DFT results

HSE06@PBE predicts that MgZn3O4 (P3m1, #156) has a calculated lowest direct bandgap of 2.863 eV. In the lab, MgZn3O4 (alloy, P63mc) shows a band gap of 3.83 eV (film, optical absorption).
WC predicts that SnSi7 (Pmm2, #25) has a calculated lowest direct bandgap of 0.290 eV.
HSEsol gives ZrGeO4 (Cmmm) a calculated lowest direct bandgap of 3.011 eV.
optB88-vdW predicts that SnGeN2 (I-42d) has a calculated lowest direct bandgap of 0.737 eV.
GFN1-xTB (tight binding) predicts that SiGe (P21/m, #11) (biaxially strained by +2% in the (001) plane, cell otherwise fixed) has a calculated lowest direct bandgap of 0.363 eV.
DFT-PBE gives Mg2TiHfO6 (R3, #146) a calculated lowest direct bandgap of 3.786 eV.
GFN1-xTB (tight binding) gives Ge3Si (P3m1) (-0.75% biaxial strain in the (0001) plane) (remark: doubtful: the gap is so narrow that the bands may be crossed or inverted) a calculated lowest direct bandgap of 0.204 eV.
LDA (VWN) gives GeO2 (P42/mnm) (on the lattice of TiO2) a calculated lowest direct bandgap of 0.203 eV. Experimentally, unstrained GeO2 (rutile, P42/mnm) has a band gap of 4.68 eV.
HSE06@PBE predicts that antifluorite dipotassium selenide (biaxially strained by +3% in the (001) plane, cell otherwise fixed) has a calculated lowest direct bandgap of 2.943 eV.
hybrid DFT (HSE06) gives a two-dimensional crystal of Ge4S5Se3 (remark: doubtful: the step to a band edge, which was taken from another method's bands, may not hold here) a calculated lowest direct bandgap of 0.643 eV.
GW (G0W0 from PBE) predicts that CaF2 (calcium difluoride) (Fm-3m, #225) (biaxially strained by +2.4% in the (001) plane, cell otherwise fixed) has a calculated lowest direct bandgap of 10.51 eV. In the lab, unstrained CaF2 (Fm-3m) shows a smallest direct gap of 12.1 eV (far-UV reflectance).
HSEsol predicts that a two-dimensional crystal of SnSSe has a calculated lowest direct bandgap of 1.263 eV.
HSEsol predicts that Li3NbS4 (P-43m, #215) has a calculated lowest direct bandgap of 4.055 eV.
DFT-PBE predicts that Ba2PCl (R-3m, #166) has a calculated lowest direct bandgap of 1.126 eV.
PBE+D3(BJ) gives NaH4N3C3O4 (P-1, #2) (+2% uniaxial deformation along [001], cell otherwise fixed) a calculated lowest direct bandgap of 4.642 eV. In the lab, unstrained NaH4N3C3O4 (P-1) shows an optical gap of 5.06 eV (powder, UV/Vis absorption edge).
DFT (LDA) gives T2-MgAl2C2 (-1.6% isotropic strain within the (11-20) plane) a calculated lowest direct bandgap of 2.857 eV.